Simulation summary

compound  symmetry  system  method  remark  result  experiment
KCr$_2$O$_4$  P2$_1$/m  -  r²SCAN+U  the magnetic order is undecided  largest atomic moment 2.15 μB; magnetisation 0.63 T; size of the spin polarisation at Fermi level 100 %; lead of parallel spins over the best other order 0.0 meV per magnetic atom  -
Ca$_5$Pd$_2$Au  I4/mcm  -  r2SCAN  -  shear modulus 15 GPa; Young's modulus 39 GPa  -
BaLa$_2$V$_2$O$_7$  I4/mmm  -  r2SCAN  -  shear modulus 88 GPa; Young's modulus 224 GPa  -
LiAg$_2$VS$_4$  I$\bar{4}$  neutral Ag vacancy (Vac$_{Ag}$), Ag-rich  r²SCAN+rVV10  -  formation energy 1.12 eV  -
PdGaOsAsTe$_2$  P2$_1$/c  -  rev-vdW-DF2  -  density 9.31 g/cm³; energy above competing phases 65 meV/atom  -
Cs$_2$Na$_{10}$Pt$_{13}$Cu$_{10}$  C2/m  -  r2SCAN  -  formation energy -0.23 eV/atom  -
Ba$_4$IrO$_6$  R$\bar{3}$c  -  r²SCAN+rVV10  -  largest atomic moment 0.46 μB; magnetisation 0.00 T  -
Pt31SnS32  Imm2  -  r²SCANh  -  volume 18.8 Å³/atom  -
AlTi$_2$TaN$_4$  P6$_3$/mmc  (10$\bar{1}$0) slab  PBEsol  -  surface energy 1.92 J/m2  -
Sr$_2$BiVO$_6$  Cmc2$_1$  -  derived from the study of a defect (r²SCAN, against HSE06's band edges), and from the study of self-trapping (r²SCAN, with the carrier's self-interaction removed)  -  cost of replacing a hole by a proton -0.74 eV  -
Sr$_2$Fe$_3$CuAs$_4$  P4$_2$/mcm  (103) slab  r2SCAN  -  work function 3.83 eV  -
c-hafnium dioxide  -  -  r2SCAN  -  shear modulus 123 GPa; Young's modulus 321 GPa  HfO2 (P21/c): shear modulus = 109.2 GPa (powder, sonic resonance at room temperature); HfO2 (monoclinic, P21/c): Young's modulus = 246 GPa (ceramic, 298 K)
Mg$_4$Ta$_6$GeC$_8$  P2/m  -  r2SCAN  -  density 8.93 g/cm³; energy above competing phases 118 meV/atom; cohesive energy 6.65 eV/atom; states at Fermi level 0.22 per eV per atom  -
PbCu$_4$Au$_3$O$_{12}$  Im$\bar{3}$  -  r2SCAN  -  formation energy -0.50 eV/atom  -
Ti$_6$TaPd$_9$  P4/nmm  -  r2SCAN  -  net magnetic moment 0.00 μB/atom  -
Ga$_2$Al$_2$Ge$_4$TeSe$_3$  P2/m  -  r²SCAN+rVV10  -  formation energy -0.46 eV/atom  -